First-principles data

| compound | space group | case | method | result | observed |
|---|---|---|---|---|---|
| Zr₂MoGe₂Si₄ | C2 | under 6 GPa | DFT (r2SCAN) | electronic density of states near the Fermi level (within about 0.2 eV) 0.234 states/eV per atom | - |
| Bi2Ge3O9 | P63/m | - | DFT (PBEsol) | atomic volume 15 A^3/atom | volume = 14.86 Å³/atom (diffraction) |